First-principles data

Ba<sub>2</sub>CPNIBr [#6], periodic 2/2 multilayer | r²SCAN | average electron effective mass 1.56 m_e
ScSF [#129] | DFT-LDA | average electron effective mass 0.46 m_e
ZnCd<sub>5</sub>Se<sub>2</sub>Te<sub>4</sub> [#156] | GGA-PBEsol | average electron effective mass 0.05 m_e
ordered Mg<sub>0.5</sub>Zn<sub>0.5</sub>S [#156], periodic 3/3 multilayer | BLYP+U | average electron effective mass 0.22 m_e
MgMnMo<sub>2</sub>O<sub>8</sub> [#2], periodic 2/2 multilayer | GGA-PBEsol (remark: not the ground state; doubtful) | average electron effective mass 3.96 m_e
InBiV<sub>2</sub>O<sub>8</sub> [#82], periodic 1/1 multilayer | GGA-PBEsol | average electron effective mass 1.27 m_e
NaLiPbGeBr<sub>6</sub> [#146] | PBEsol+D3 (remark: doubtful) | average electron effective mass 0.84 m_e
Rb<sub>2</sub>CuAuC<sub>4</sub> [#123], periodic 1/1 multilayer | r²SCAN | average electron effective mass 0.44 m_e
ordered KAu<sub>2</sub>As<sub>0.5</sub>P<sub>0.5</sub> [#5], periodic 3/3 multilayer | r²SCAN | average electron effective mass 0.36 m_e
ordered Cs<sub>0.5</sub>K<sub>0.5</sub>BaSb [#164], periodic 1/1 multilayer | GGA-PBEsol (remark: doubtful: the gap is so narrow that the bands may be inverted) | average electron effective mass 0.31 m_e
Ti2Ru3Sb2 [R3m] | GLLB-SC | average electron effective mass 0.79 m_e
CuAu-type copper indium sulfide | HSE | average electron effective mass 0.15 m_e [measured: CuInS2 (I-42d): electron mass 0.16 m_e]
ordered LiTa<sub>0.5</sub>Nb<sub>0.5</sub>FeSn [#115], periodic 1/1 multilayer | GGA-PBEsol | average electron effective mass 0.43 m_e
cadmium cyanamide (CdCN<sub>2</sub>) [#166] | r2SCAN+D3(BJ) | average electron effective mass 0.68 m_e
Mg<sub>3</sub>Cd<sub>3</sub>S<sub>2</sub>Te<sub>4</sub> [#8] | r²SCAN | average electron effective mass 0.16 m_e
ordered Sc<sub>0.5</sub>In<sub>0.25</sub>Al<sub>0.25</sub>N [#6] | GAM | average electron effective mass 0.26 m_e
scandium aluminate (ScAlO<sub>3</sub>) [#221] | DFT-LDA | average electron effective mass 0.59 m_e
USb<sub>2</sub>O<sub>6</sub> [#12] | r2SCAN+D3(BJ) (remark: doubtful) | average electron effective mass 6.99 m_e
SrZrN<sub>2</sub> [#166] | GGA-PBEsol (remark: doubtful: the gap is so narrow that the bands may be inverted) | average electron effective mass 0.22 m_e
SrLiCuO<sub>2</sub> [#115], periodic 2/2 multilayer | r²SCAN | average electron effective mass 0.59 m_e
Mg2Sn2SbPAs2 [P1], 2 + 2 superlattice | MS-B86bl | average electron effective mass 0.09 m_e
delafossite CuGaO2 [R-3m] | GGA-PBEsol | average electron effective mass 0.47 m_e
Sn2Ge2SeSTe2 [Pc], 2 + 2 superlattice | r²SCAN (remark: doubtful) | average electron effective mass 0.23 m_e
Cs2LuScTe4 [R-3m], 1 + 1 superlattice | GGA-PBEsol | average electron effective mass 0.54 m_e